Computed values

At the PET-OMat-S (machine-learned potential) level, C14 Cr2Ta shows a cell volume per atom of 13.9 Å³/atom. As measured, it has a volume of 14.11 Å³/atom (diffraction).